With r2SCAN+U+V, we obtain for orthorhombic CuFe2S3 (element: Fe) a mean r2SCAN linear-response U of 5.74 eV and a metal–ligand ⟨V⟩ (LR, r2SCAN) of 0.51 eV. With r2SCAN+U, we obtain for hexagonal CsCrF4 (P-62m, hexagonal) a net magnetization after relaxing the spin orientations of 0.00 T and a stabilization energy of the lowest collinear or noncollinear state relative to the ferromagnet of 18 meV per magnetic atom. Calculations on Y2MnS4 (Cmc21) with DFT-PBE yield a ρ_calc of 3.99 g cm⁻³, an energy relative to the most stable decomposition products of 69 meV atom⁻¹ and a crystal binding energy relative to isolated atoms of 5.14 eV/atom. As measured, Y2MnS4 (Cmc21) has a density of 3.94 g/cm³ (MnY2S4 type). Calculations on orthorhombic Li3OsO4 (Fdd2, orthorhombic) with DFT-r2SCAN yield an average volume per atom of 8.6 Å³ per atom. With DFT-PBE, we obtain for orthorhombic Ni7B8 (Immm, orthorhombic) an E_f of -0.16 eV/atom. Calculations on CsPaSe3 (Pnma) with r2SCAN+rVV10 yield a ρ_calc of 5.82 g cm⁻³, an energy relative to the most stable decomposition products of 45 meV atom⁻¹ and a crystal binding energy relative to isolated atoms of 4.74 eV/atom. With r2SCAN+U, we obtain for tetragonal NaGdW2O8 (I-4, tetragonal) an average volume per atom of 12.9 Å³ per atom. With r2SCAN+rVV10, we obtain for trigonal LiCdVF6 (P-31c, trigonal) an E_f of -3.03 eV/atom. With r2SCANh, we obtain for hexagonal NaSrP (P-62m, hexagonal) an average volume per atom of 25.3 Å³ per atom. With DFT-HSE06, we obtain for MgZn2P2 (P-3m1) a calculated smallest direct gap of 2.16 eV. With DFT-r2SCAN, we obtain for cubic Gd3CdN (Pm-3m, cubic) a largest site-resolved magnetic moment of 7.03 Bohr magnetons, a magnetisation μ_0M of 0.00 T, an absolute value of the spin polarization at E_F of 0.0 % and a FM stabilisation energy against the most favourable competing order of -2 meV per magnetic atom. With DFT-HSE06, we obtain for B-type Sm2O3 a ρ_calc of 7.76 g cm⁻³ and an energy relative to the most stable decomposition products of 31 meV atom⁻¹. Experimentally, it has a density of 7.43 g/cm³ (monoclinic). Calculations on cubic Y3Au3Sb4 (I-43d, cubic) with DFT-PBE yield a calculated band gap of 0.59 eV. With r2SCAN+rVV10, we obtain for trigonal BaZn2P2 (P-3m1, trigonal) an average volume per atom of 21.8 Å³ per atom. When BaZn2P2 (I4/mmm) is measured, the volume is 21.37 Å³/atom (diffraction). Calculations on hexagonal SrRh3Cd2 (P6/mmm, hexagonal) with DFT-r2SCAN yield a net spin moment of 0.00 μ_B/atom. Calculations on orthorhombic Cs2Pt3Se4 (Fmmm, orthorhombic) with DD-r2SCANH with spin-orbit coupling yield a DD-r2SCANH minimum direct gap minus fundamental gap of 0.16 eV. With diffusion Monte Carlo on cohesion (with LDA's fixed nodes), we obtain for orthorhombic SiS2 (Ibam) an atomisation energy per atom calculated with diffusion QMC of 4.28 eV/atom. Measurements on it find a cohesive energy of 4.21 eV per atom (heats of formation). Calculations on NaMn3O4 (Pm-3m) with DFT-r2SCAN yield an E_f of -1.86 eV/atom. With DFT-r2SCAN, we obtain for rhombohedral SrIrZn2 (R-3m, rhombohedral) a net spin moment of 0.00 μ_B/atom. Calculations on rhombohedral Ti3Cd2C2 (R-3m, rhombohedral) with DFT-r2SCAN yield a net spin moment of 0.00 μ_B/atom. With r2SCAN+U+rVV10, we obtain for orthorhombic KNbVF6 (Pmmm, orthorhombic) a largest site-resolved magnetic moment of 2.25 Bohr magnetons, a magnetisation μ_0M of 0.00 T and a FM stabilisation energy against the most favourable competing order of -29 meV per magnetic atom. Calculations on Cs2Mn7As4Te2 (Pmm2) with r2SCAN+rVV10 yield a largest site-resolved magnetic moment of 4.13 Bohr magnetons, a magnetisation μ_0M of 0.15 T and a FM stabilisation energy against the most favourable competing order of -350.6 meV per magnetic atom. Calculations on GdCrO4 (I41/amd) (kelvin: 600) with PBEsol+DMFT on the frontier bands at 600 K, paramagnetic yield a PM-phase bandgap E_g with the frontier bands treated in DMFT of 2.5 eV, a paramagnetic-state persistent on-site moment (one Cartesian component) from dynamical mean-field theory on the frontier bands of 1 Bohr magnetons and an instantaneous m_loc along one axis (DMFT, frontier bands) of 1 Bohr magnetons. Calculations on tetragonal EuMg2Ge2 (P4/mmm, tetragonal) with DFT-r2SCAN yield a ρ_calc of 5.14 g cm⁻³, an energy relative to the most stable decomposition products of 24 meV atom⁻¹, a crystal binding energy relative to isolated atoms of 3.19 eV/atom and a density of states at the Fermi level of 0.46 per eV per atom. With DFT-r2SCAN, we obtain for monoclinic Sr4ZrRu3O12 (P21/c, monoclinic) a largest site-resolved magnetic moment of 1.14 Bohr magnetons, an absolute value of the spin polarization at E_F of 100 % and a FM stabilisation energy against the most favourable competing order of 9 meV per magnetic atom. With HSEsol, we obtain for orthorhombic Rb2SiAs2 (Ibam, orthorhombic) a calculated band gap of 1.65 eV. With DFT-r2SCAN, we obtain for cubic K2LiMgH6 (Fm-3m, cubic) an E_f of -0.13 eV/atom. Calculations on tetragonal NiWO4 (I41md, tetragonal) with r2SCAN+U yield a calculated band gap of 2.73 eV. Experimentally, NiWO4 (P2/c) has an optical gap of 3.0 eV (from a Tauc plot that assumes an indirect gap, at room temperature, by optical absorption, on a platelet of compacted powder). Calculations on pyrite CuS2 with DFT-r2SCAN yield a net spin moment of 0.00 μ_B/atom. Calculations on tetragonal RbYbLuF6 (I4mm, tetragonal) with PBEsol with Hubbard-I f levels yield a calculated Hubbard-I band gap, where it vanishes or is determined by a 4f level of 2.6 eV. With DFT-HSE06, we obtain for orthorhombic Li3ZnInSi2 (Pmm2, orthorhombic) a calculated smallest direct gap of 0.49 eV. With DFT-r2SCAN, we obtain for CoNi2B2 (C2/m) an E_f of -0.24 eV/atom.